DFT results

## Cs2Hg3I8 [Cm]
revPBE results
remark: it relaxed far from the starting structure
formation energy: -0.7 eV/atom

## double perovskite Cs2TlAgBr6
B3LYP results
formation energy: -1.2 eV/atom

## B2 RhAl [Pm-3m]
HSEsol results
formation energy: -1.4 eV/atom
observed: formation enthalpy = -212.7 kJ/mol (powder, direct synthesis calorimetry)

## rock-salt BaO [Fm-3m]
LAK results
formation energy: -2.7 eV/atom
observed: formation enthalpy = -553.5 kJ/mol

## zincospiroffite (Zn2Te3O8)
r2SCAN+rVV10, corrected for spin-orbit coupling results
formation energy: -1.3 eV/atom
observed: formation enthalpy = -1722 kJ/mol (powder, 298.15 K, acid-solution calorimetry in 5 N HCl)

## Ba4Ge3S9Cl2 [P6_3]
r2SCAN0 results
formation energy: -1.7 eV/atom

## delta-Y2S3 [P2_1/m]
DFT-PBEsol results
formation energy: -2.1 eV/atom
observed: formation enthalpy = -1180 kJ/mol (298 K)

## ZnSc2S4 [Fd-3m]
PBE+D3 results
formation energy: -1.7 eV/atom